We ran GFN1-xTB (tight binding) on fluorite-type NiSi₂ (ε_[001] = -2.4%, uniaxial) (remark: without LO-TO splitting) and found that its maximum zone-center phonon frequency (no LO-TO splitting) is 226 cm-1.
We ran DFT-r2SCAN on tetragonal perovskite O₃SnSr (2.5 GPa) and found that its a-axis lattice constant is 5.654 Å, its lattice parameter c is 8.208 Å, its ρ_calc is 6.438 g/cm3 and its mean nearest-neighbor separation is 2.154 Å. Experiment gives O3SnSr (orthorhombic, Pnma) at ambient pressure a density of 6.56 g/cm³ (powder, X-ray density).
We ran HSE06@PBE on Tl2ClI [Amm2] (-2.4% biaxial strain in the (001) plane, other dimensions held) and found that its calculated lowest direct band-gap energy E_dir is 2.207 eV.
We ran DFT (LDA) on SeTe₃W₂ [No. 12] and found that its bulk modulus B is 55 GPa.
When PdPtSTe [No. 160] is calculated with r²SCAN+rVV10 (remark: doubtful: it includes the strain energy of another functional's geometry), the formation enthalpy is -0.16 eV/atom.
We ran PET-OMAD-S (machine-learned potential) on HfO₆Sr₂Zr [No. 225] (5 GPa) and found that its shear modulus (VRH average) is 99.52 GPa, its VRH-averaged elastic modulus E is 252.9 GPa, its elastic stiffness constant C11 is 384.9 GPa, its elastic stiffness constant C12 is 83.07 GPa and its elastic stiffness constant C44 is 74.85 GPa.
We ran DFT-PBE on BGa₂In₃N₆ [No. 156] (7.5 GPa) (remark: doubtful: the gap is so narrow that the bands may be inverted) and found that its average electron effective mass is 0.08 m_0.
When K₂NbO₆Ta [No. 99] (ε_[100] = +1.5%, uniaxial) is calculated with DFT-PBE, the E_strained − E_unstrained is 2.790 meV atom⁻¹ and the tension-positive uniaxial stress is 4.654 GPa.
We ran DFT-PBEsol on In2GaAlN4 [Pm] (-1% uniaxial strain along [010]) and found that its volume per atom is 13.1 Å^3/atom.
We ran DFT-PBEsol on Cd₃O₆Te [No. 14] (+3% (010) biaxial strain) (remark: doubtful) and found that its E_strained − E_unstrained is 11.85 meV atom⁻¹.
We ran DFT-PBEsol on Mg₃O₇Zr₂ [No. 36] and found that its formation enthalpy is -3.08 eV/atom.
We ran mBJ on B20 GeRu (-2% (111) biaxial strain) (remark: doubtful: the gap is so narrow that the bands may be crossed or inverted) and found that its calculated lowest direct band-gap energy E_dir is 0.261 eV. When unstrained GeRu (B20 cubic, P213) is measured, the band gap is 0.15 eV (ceramic, electrical resistivity).
When Al₂As₄Ga₃InP₂ [No. 1] (ε_[100] = -1%, uniaxial) is calculated with HSE06@PBE, the calculated E_gap is 1.82 eV.
We ran DFT-PBE on CuO₄Sn₃ [No. 99] (3 GPa) and found that its near-Fermi-level density of states (DOS, window half-width ≈ 0.2 eV) is 0.216 states/eV per atom, its spin polarization near the Fermi level is -2.39 % and its maximum local spin moment is 0.455 μB.
We ran DFT-r2SCAN on CsCuO₂ [No. 63] (remark: doubtful) and found that its directional harmonic mean hole mass ⟨1/mh*⟩⁻¹ is 3.764 m_0.
When normal spinel Ga₂MgO₄ (+1.5% (001) biaxial strain) is calculated with PW91, the calculated lowest direct band-gap energy E_dir is 3.564 eV.
When CoIr2Si6 [P-3m1] (on the lattice of CoNi2Si6) is calculated with DFT-PBEsol, the mean nearest-neighbor separation is 2.266 Å and the avg. NN distance at the Ir site (8 neighbors) is 2.353 Å.
When PtIn4 [Im-3m] is calculated with DFT-r2SCAN (remark: doubtful), the near-Fermi-level density of states (DOS, window half-width ≈ 0.2 eV) is 0.507 states/eV per atom.
When Ga3AsSb2 [I-4m2] (+2.4% uniaxial strain along [001]) is calculated with DFT-PBEsol, the lowest optical-branch frequency at the BZ center (negative for an imaginary mode) is 50.07 cm-1.
We ran DFT-r2SCAN on a 2D slab of GaInS₂ (biaxial strain ε∥ = +1%) (remark: doubtful) and found that its E_vac − E_CBM is 4.54 eV.
We ran LAK on BaO₆PbZr₂ [No. 25] (biaxially strained by +3% in the (001) plane, cell otherwise fixed) (remark: doubtful) and found that its average electron effective mass is 1.04 m_0.
When C15 Laves phase BaPd2 [Fd-3m] is calculated with DFT-PBEsol, the lowest optical-branch frequency at the BZ center (negative for an imaginary mode) is 81.40 cm-1.
We ran r²SCAN+D3(BJ) on As₅Ga₆P [No. 8] and found that its calculated lowest direct band-gap energy E_dir is 0.887 eV.
When Na3As-type Na₃Sb (ε_[11̄00] = +1%, uniaxial) is calculated with HSE06@PBE, the calculated E_gap is 1.02 eV. Experimentally, Na3Sb (hexagonal, P63/mmc) has a band gap of 1.1 eV (n-type photocathode).
When CuMgS₂ [No. 12] is calculated with PET-OMAD-S (machine-learned potential) (remark: without LO-TO splitting), the maximum zone-center phonon frequency (no LO-TO splitting) is 317 cm-1.
We ran WC on cubic O₃PbTi (8 GPa) (remark: doubtful) and found that its average electron effective mass is 0.63 m_0.
When Ge₄SSeTe₂ [No. 6] is calculated with rev-vdW-DF2, the calculated E_gap is 0.28 eV.
When LiMgAuSn [F-43m] is calculated with revPBE, the near-Fermi-level density of states (DOS, window half-width ≈ 0.2 eV) is 0.198 states/eV per atom and the average electron speed at the Fermi level is 8.327 10⁵ m/s.
We ran SevenNet-l3i5 (machine-learned potential) on Hf₃P₂S₃ [No. 189] (remark: without LO-TO splitting) and found that its maximum zone-center phonon frequency (no LO-TO splitting) is 388 cm-1.
When BaBiFZn [No. 129] is calculated with PET-MAD-S 1.6+D3(BJ) (machine-learned potential) (remark: doubtful: the cell is unstable against strain in DFT), the elastic stiffness constant C44 is 21.01 GPa, the Voigt-Reuss-Hill Poisson ratio ν_VRH is 0.277, the speed of sound (longitudinal, polycrystalline) is 3.046 km/s, the polycrystalline transverse sound velocity is 1.691 km/s and the Debye temperature from elastic constants is 192.9 K.
When GeSi [No. 164] is calculated with DFT (LDA), the average electron effective mass is 0.22 m_0.
When Ca₃Mn₂O₉Ti [No. 164] is calculated with PBE+U, the a-axis lattice constant is 5.425 Å and the lattice parameter c is 13.51 Å.